Simulation summary

Experiment gives Al0.2In0.8P (P63mc) a band gap of 1.8 eV (nanostructure, 300 K, broad cathodoluminescence peak assigned to the shell). We ran HSE06@PBE on In4AlP5 (I-4, tetragonal) and found that its calculated E_gap is 1.59 eV.
When Ga2AlAs3 (100) (Imm2, orthorhombic) (film thickness 6.0 Å) is calculated with HSE06@PBE, the calculated E_gap is 0.94 eV.
We ran HSE06@PBE on Cd3Se2Te (P63mc, hexagonal) and found that its calculated E_gap is 0.82 eV.
We ran revPBE on NiAs-type TiS and found that its calculated E_gap is 0.00 eV.
Experiment gives ZnS (F-43m) a band gap of 3.7 eV (zinc blende). We ran HSE06 hybrid DFT on zinc-blende ZnS (F-43m, cubic) and found that its calculated E_gap is 3.29 eV.
We ran DFT (PBEsol) on Ac2O2BrCl (P4mm, tetragonal) and found that its calculated E_gap is 4.11 eV.
We ran rSCAN on LaScTa2O8 (I-4) and found that its calculated E_gap is 4.30 eV.
We ran vdW-DF-cx on a sheet of WMoS3Se (Cm) (1 layer) and found that its calculated E_gap is 1.81 eV.